DFT results

NiAs-type TeTi by DFT (r2SCAN) (remark: the magnetic order is undecided) => largest site-resolved magnetic moment 0.10 Bohr magnetons, μ_0M_s 0.03 T, absolute spin polarisation at the Fermi level 10 %, lowest energy among non-FM spin configurations, referenced to FM 1 meV per magnetic atom
Sr2CoH4 in I4/mmm by DFT (r2SCAN) => largest site-resolved magnetic moment 0.27 Bohr magnetons, μ_0M_s 0.00 T, absolute spin polarisation at the Fermi level 0.0 %, lowest energy among non-FM spin configurations, referenced to FM -47 meV per magnetic atom
CuW3O9 in P4/mmm by DFT (r2SCAN) (remark: the magnetic order is undecided) => largest site-resolved magnetic moment 0.14 Bohr magnetons, μ_0M_s 0.03 T, absolute spin polarisation at the Fermi level 9 %, lowest energy among non-FM spin configurations, referenced to FM 1 meV per magnetic atom
inverse perovskite InNTi3 by r²SCAN+rVV10 => largest site-resolved magnetic moment 0.37 Bohr magnetons, μ_0M_s 0.00 T, absolute spin polarisation at the Fermi level 0.0 %, lowest energy among non-FM spin configurations, referenced to FM -7 meV per magnetic atom
TeY in Pm-3m, #221 by DFT (PBEsol) => largest site-resolved magnetic moment 0.22 Bohr magnetons, μ_0M_s 0.09 T, absolute spin polarisation at the Fermi level 12 %, lowest energy among non-FM spin configurations, referenced to FM 7 meV per magnetic atom
Mn2PtRu in P4/mmm, #123 by DFT (PBE) => largest site-resolved magnetic moment 2.94 Bohr magnetons, μ_0M_s 0.00 T, absolute spin polarisation at the Fermi level 0.0 %, lowest energy among non-FM spin configurations, referenced to FM -295 meV per magnetic atom
Ta3Ti2 in R-3m, #166 by r²SCAN+rVV10 => largest site-resolved magnetic moment 0.61 Bohr magnetons, μ_0M_s 0.00 T, absolute spin polarisation at the Fermi level 0.0 %, lowest energy among non-FM spin configurations, referenced to FM -4 meV per magnetic atom
Cd2HPd3Ti in P4/mmm, #123 by DFT (r2SCAN) => largest site-resolved magnetic moment 0.61 Bohr magnetons, μ_0M_s 0.13 T, absolute spin polarisation at the Fermi level 13 %, lowest energy among non-FM spin configurations, referenced to FM 6 meV per magnetic atom
IrSc6Te2 in P-62m, #189 by DFT (r2SCAN) (remark: the magnetic order is undecided) => largest site-resolved magnetic moment 0.08 Bohr magnetons, μ_0M_s 0.05 T, absolute spin polarisation at the Fermi level 6 %, lowest energy among non-FM spin configurations, referenced to FM 1 meV per magnetic atom
CCoLu in P42/mmc, #131 by DFT (r2SCAN) => largest site-resolved magnetic moment 1.26 Bohr magnetons, absolute spin polarisation at the Fermi level 0.0 %
Sr2TcRh4B4 in Fmmm by DFT (PBEsol) (remark: the magnetic order is undecided) => largest site-resolved magnetic moment 0.26 Bohr magnetons, μ_0M_s 0.00 T, absolute spin polarisation at the Fermi level 0.0 %, lowest energy among non-FM spin configurations, referenced to FM -3 meV per magnetic atom
Zr4TiTe4 in I4/m by r²SCAN+rVV10 => largest site-resolved magnetic moment 0.49 Bohr magnetons, μ_0M_s 0.00 T, absolute spin polarisation at the Fermi level 0.0 %, lowest energy among non-FM spin configurations, referenced to FM -4 meV per magnetic atom
Li2CrO3 in I4/mmm by r²SCAN+U => largest site-resolved magnetic moment 1.85 Bohr magnetons, μ_0M_s 0.00 T, absolute spin polarisation at the Fermi level 0.0 %, lowest energy among non-FM spin configurations, referenced to FM -18 meV per magnetic atom
L12 Fe3Ge by DFT (PBE) => largest site-resolved magnetic moment 2.20 Bohr magnetons, μ_0M_s 1.55 T, absolute spin polarisation at the Fermi level 56 %, lowest energy among non-FM spin configurations, referenced to FM 115 meV per magnetic atom [measured: ordered moment 2.2 μB (for Fe, magnetization and Mossbauer spectroscopy), net moment 1.65 μB/atom (by magnetisation measurements)]
F6LiMo in P-1, #2 by r²SCAN+U (remark: the magnetic order is undecided) => largest site-resolved magnetic moment 0.53 Bohr magnetons, μ_0M_s 0.11 T, lowest energy among non-FM spin configurations, referenced to FM 0.0 meV per magnetic atom
L21 AlFeNi2 by DFT (r2SCAN) => largest site-resolved magnetic moment 3.09 Bohr magnetons, μ_0M_s 0.94 T, absolute spin polarisation at the Fermi level 63 %, lowest energy among non-FM spin configurations, referenced to FM 16 meV per magnetic atom
Br2Cu in C2/m, #12 by r²SCAN+rVV10 => largest site-resolved magnetic moment 0.47 Bohr magnetons, μ_0M_s 0.00 T, lowest energy among non-FM spin configurations, referenced to FM -33 meV per magnetic atom [measured: ordered moment 0.39 μB (for Cu, at 1.8 K, by neutron diffraction, on a powder)]
AuBa2Li7 in I4/mmm, #139 by r²SCAN+rVV10 => largest site-resolved magnetic moment 0.09 Bohr magnetons, μ_0M_s 0.00 T, absolute spin polarisation at the Fermi level 0.0 %, lowest energy among non-FM spin configurations, referenced to FM 41 meV per magnetic atom
IrNaO3 in Pm-3m, #221 by DFT (r2SCAN) => largest site-resolved magnetic moment 0.76 Bohr magnetons, μ_0M_s 0.38 T, absolute spin polarisation at the Fermi level 4 %, lowest energy among non-FM spin configurations, referenced to FM 60 meV per magnetic atom
B6CrTa2 in P6/mmm, #191 by DFT (PBEsol) => largest site-resolved magnetic moment 1.43 Bohr magnetons, μ_0M_s 0.22 T, absolute spin polarisation at the Fermi level 11 %, lowest energy among non-FM spin configurations, referenced to FM 18 meV per magnetic atom
Au2TiZn in P4/mmm, #123 by DFT (r2SCAN) => largest site-resolved magnetic moment 0.83 Bohr magnetons, μ_0M_s 0.19 T, absolute spin polarisation at the Fermi level 35 %, lowest energy among non-FM spin configurations, referenced to FM 16.9 meV per magnetic atom
BNTcTh in P4/nmm, #129 by DFT (r2SCAN) (remark: the magnetic order is undecided) => largest site-resolved magnetic moment 0.35 Bohr magnetons, μ_0M_s 0.09 T, absolute spin polarisation at the Fermi level 18 %, lowest energy among non-FM spin configurations, referenced to FM -0.9 meV per magnetic atom
T′-phase CuO4Sm2 by DFT (r2SCAN) (remark: 4f moments left out) => largest site-resolved magnetic moment 0.48 Bohr magnetons, μ_0M_s 0.00 T, lowest energy among non-FM spin configurations, referenced to FM -47 meV per magnetic atom [measured: ordered moment 0.37 μB (layered cuprate, for Sm)]
FeGeNi2 in P4/mmm, #123 by DFT (r2SCAN) => largest site-resolved magnetic moment 2.84 Bohr magnetons, μ_0M_s 0.00 T, absolute spin polarisation at the Fermi level 0.0 %, lowest energy among non-FM spin configurations, referenced to FM -36.7 meV per magnetic atom